Within DFT (PBEsol), Bi₄NO₄Br (space group C2/m, #12) (-4.5% [010] uniaxial strain) is found to have an average volume per atom of 17.6 Å^3/atom. Nb4VN5 (space group I4/mmm) was studied in optB86b-vdW, where its DOS near E_F (about ±0.2 eV) equals 0.556 states/eV per atom, its DOS spin polarization near E_F equals 16.80 % and its maximum atom-resolved spin moment equals 1.006 Bohr magnetons. Within hybrid DFT (HSE06), an isolated sheet of B₂PN (uniaxially strained by -0.8% along a shortest lattice vector) is found to have an ionization potential (IP) of 5.40 eV. IrNi3Ge2Si2 (space group Pm) was studied in DFT (PBEsol), where its average volume per atom equals 13.1 Å^3/atom. LaY2ScO6 (space group P3m1) was studied in MACE-MPA-0 (machine-learned potential), where its lowest zone-center optical phonon frequency (negative if imaginary) equals 61.90 cm^-1. rock-salt GeSe (space group Fm-3m, #225) was studied in DFT (PBE), where its crystallographic density D_x equals 5.579 g cm⁻³, its average nearest-neighbour interatomic distance equals 2.826 Å, its a equals 5.651 Å and its average distance from the Se site to its 6 nearest neighbors equals 2.826 Å. In experiments on GeSe (Fm-3m), a = 5.73 Å (high-temperature cubic B1). In experiments on GeSe (orthorhombic, Pnma), the density is 5.529 g/cm³. An isolated sheet of TiSSe (same cell size and shape as SnSSe) was studied in DFT (PBE) (remark: doubtful), where its conduction band minimum below the vacuum level equals 5.35 eV. AlB2-type VB₂ was studied in SCAN, where its DOS near E_F (about ±0.2 eV) equals 0.386 states/eV per atom and its mean magnitude of the group velocity on the Fermi surface equals 5.099 10⁵ m/s. Within hybrid DFT (HSE06), AlNiF₅ (space group C2/m, #12) is found to have a maximum atom-resolved spin moment of 1.822 Bohr magnetons. Within revTPSS, C15 Zn₂Mg (R32 starting configuration) is found to have a DOS near E_F (about ±0.2 eV) of 0.229 states/eV per atom. WCrO₅ (space group P4/n, #85) was studied in DFT (r2SCAN), where its net magnetization equals 0.29 μB/atom. MnPd₂Co (space group Cm, #8) was studied in MACE-MPA-0 (machine-learned potential) (remark: without LO-TO splitting), where its top zone-centre optical mode equals 197 cm^-1. An isolated sheet of NiBr₂ (in-plane uniaxial ε = +1%, ⊥ shortest lattice translation) was studied in DFT (PBE), where its conduction band minimum below the vacuum level equals 4.97 eV. Hf₂PbSrO₆ (space group P4/mmm, #123) was studied in DFT (PBEsol), where its compression modulus equals 173 GPa. Within hybrid DFT (HSE06), low quartz (SiO₂) is found to have a calculated energy gap of 7.55 eV. Experimentally, SiO2 (P3221) has a band gap of 8.9 eV (hexagonal, direct). An isolated sheet of GeS was studied in DFT (PBEsol), where its ionization potential (IP) equals 4.58 eV. Within DFT (PBEsol), Hf₂Ge₂PI (space group P4mm, #99) is found to have a ΔE_f of -0.66 eV atom⁻¹. AgKBr₂ (space group P-3m1, #164) (ε_biax = -0.75% in the (0001) plane) was studied in DFT (PBEsol), where its elastic strain energy equals 0.489 meV/atom and its ⟨σ_∥⟩ (tension positive) equals -0.345 GPa. Within PET-OMat-S (machine-learned potential), MoWZrC₂ (space group R3m, #160) is found to have an elastic stiffness c44 of 103.2 GPa, a Hill-averaged Poisson ratio of 0.281, a longitudinal sound velocity v_l (polycrystalline) of 6.016 km/s, a transverse wave speed c_T in a polycrystalline solid of 3.321 km/s and a Debye temperature (elastic) of 469.8 K. MoZrN₂ (space group R-3m, #166) was studied in PET-MAD-S 1.6 (machine-learned potential), where its average volume per atom equals 11.1 Å^3/atom. Ge₂SbAuTe₅ (space group P3m1, #156) (ε_biax = +2% in the (0001) plane) was studied in PET-OMat-S (machine-learned potential), where its elastic strain energy equals 3.422 meV/atom and its ⟨σ_∥⟩ (tension positive) equals 0.991 GPa. Within TASK, γ-GaSe (ε_biax = -1.5% in the (0001) plane) is found to have a calculated minimum direct band gap of 2.487 eV. Experimentally, unstrained GaSe (R3m) has a band gap of 2.0 eV. PbRu3O8 (space group C2/m) was studied in GFN1-xTB (tight binding) (remark: without LO-TO splitting), where its top zone-centre optical mode equals 633 cm^-1. Within DFT (r2SCAN), Re₂MoTa (space group P2/m, #10) is found to have a DOS near E_F (about ±0.2 eV) of 0.721 states/eV per atom and a mean magnitude of the group velocity on the Fermi surface of 5.606 10⁵ m/s. GeSiC₂ (space group P-4m2, #115) was studied in MACE-MPA-0 (machine-learned potential), where its average volume per atom equals 11.4 Å^3/atom. Within MACE-MPA-0 (machine-learned potential), Al₃Mg₂La (space group P6/mmm, #191) (same cell size and shape as LaPd₂Al₃) is found to have a Hill-averaged shear modulus G_H of 60.12 GPa, a modulus of elasticity (Hill average) of 151.8 GPa, an elastic stiffness c11 of 155.8 GPa, an elastic stiffness c12 of 54.29 GPa, an elastic stiffness c13 of 82.21 GPa and an elastic stiffness c33 of 245.8 GPa. Within DFT (r2SCAN), alpha-Li₃N (ε_biax = -3% in the (10-10) plane) is found to have a calculated energy gap of 1.45 eV. Experiment gives unstrained Li3N (P6/mmm) a band gap of 2.2 eV (300 K). Within PET-OMAD-S (machine-learned potential), W₂O₃Te₃ (space group Cmmm, #65) is found to have an average volume per atom of 23.0 Å^3/atom. Within DFT (PBE), NaDyS2 (space group R-3m) is found to have a ΔE_f of -1.79 eV atom⁻¹. NiCoGe (space group P3m1, #156) was studied in PET-OMat-S (machine-learned potential), where its average volume per atom equals 11.7 Å^3/atom. Within DFT (LDA), Sc2Ge2Te5 (space group P3m1) (P3m1 order with 36% unlike pairs) (remark: doubtful: it includes the strain energy of another functional's geometry) is found to have an energy difference ΔE with respect to the P-3m1 ordered configuration of 4.982 meV/atom. wurtzite InP (space group P6₃mc, #186) was studied in DFT (PBE), where its Debye temperature (elastic) equals 289.7 K. As measured, InP (F-43m) has a Debye temperature of 321 K.